DFT results

Formula  Symmetry  Case  Method  Remark  Mean atomic volume [Å³/atom]  observed
VTa2NbO8  Cmmm  biaxial ε∥ = -3%, (010) plane  DFT (PBEsol)  -  10.8  -
Pt2Mo-type VNi2  Immm  at 3 GPa  PET-OMAD-S (machine-learned potential)  -  10.8  VNi2 (Immm) at ambient pressure: volume 11.57 Å³/atom (diffraction)
BiAlO3  R3c  pressurized to 5 GPa  CHGNet 0.3.0 (machine-learned potential)  -  10.9  -
Li2GdIn  Fm-3m  -  PET-OMat-S (machine-learned potential)  -  20.7  -
Hf3Ta2NbC6  C2/m  biaxial ε∥ = +1%, (001) plane  PET-MAD-S 1.6 (machine-learned potential)  -  11.9  -
HoCo2S4  P4/nbm  -  DFT (PBE)  -  18.7  -
CoMnSb  I-4m2  -  PET-OMat-S (machine-learned potential)  not the ground state  16.4  -
EuPdPtAs2  P4/nmm  biaxial ε∥ = +3%, (001) plane  DFT (PBE)  -  20.4  -
D022 TaAl3  -  pressurized to 8 GPa  DFT (PBEsol)  -  14.8  TaAl3 (I4/mmm) at ambient pressure: volume 15.75 Å³/atom (293 K, diffraction)
ordered GaSb0.75P0.25  P-43m  -  DFT-LDA  -  25.6  -
TaSnTe4  P2/m  -  rVV10  -  31.9  -
Ca2P  R-3m  biaxial ε∥ = -1.5%, (0001) plane  PBE+D3(BJ)  -  32.1  -
ZrPtS2Se2  Pm  -  optB86b-vdW  -  21.7  -
Cs2Mg2SbBi  P4mm  -  DFT (PBE)  -  38.7  -
SrCo3P  P4/nmm  -  DFT (PBE)  -  15.5  -
cubic CdTe  -  pressurized to 2 GPa  Stillinger-Weber (force field)  -  32.3  CdTe (F-43m) at ambient pressure: volume 34.01 Å³/atom (diffraction)
CuH4CoO4  P-1  -0.8% uniaxial strain along [100]  rVV10  -  8.3  -
RuCo3Ge2Si2  Cm  biaxial ε∥ = -3%, (001) plane  r2SCAN meta-GGA  -  12.5  -
Mg4As2S  P-6m2  P-6m2 site ordering, fraction of unlike pairs = 100%  DFT (PBEsol)  -  26.0  -
ordered Hg0.8Zn0.2Te  I-4m2  biaxial ε∥ = +0.75%, (110) plane  Stillinger-Weber (force field)  -  32.7  -
CuGeO2  P4/nmm  pressurized to 2.5 GPa  r2SCAN meta-GGA  -  13.6  -
Sr2ZrTiO6  I4/m  +1.5% biaxial strain in the (110) plane  rigid-ion Morse (force field)  -  13.3  -
α-Al2O3  R-3c  at 15 GPa  DFT (PBEsol)  -  8.1  Al2O3 (R-3c) at ambient pressure: volume 8.47 Å³/atom (diffraction)
GaB7P8  Pmm2  -  r2SCAN+D3(BJ)  -  17.2  -
W2MoGeSi5  Cm  biaxial ε∥ = +1%, (100) plane  DFT (PBEsol)  -  13.9  -
Ba2Co2Pd3Al4  Cmce  -  DFT (PBE)  -  19.9  -
Mg5ZnO6  P31m  -  rigid-ion Morse (force field)  -  12.0  -
anatase TiO2  I41/amd  -1.5% uniaxial strain along [001]  Buckingham (force field)  -  11.2  unstrained TiO2 (I41/amd): volume 11.35 Å³/atom (298 K, diffraction)
PbZnSe2  R-3m  -  MACE-MPA-0 (machine-learned potential)  -  24.1  -
Sr2TiMnO6  P4/mmm  uniaxial strain ε = +1% along [100]  DFT (PBEsol)  not the ground state  11.5  -
MoSeTe  R3m  biaxial ε∥ = -1.2%, (0001) plane  PET-OMat-S+D3(BJ) (machine-learned potential)  -  21.3  -
ordered Ga0.5Al0.5Sb  P3m1  biaxial ε∥ = -1.5%, (10-10) plane  PET-OMAD-S (machine-learned potential)  -  28.3  -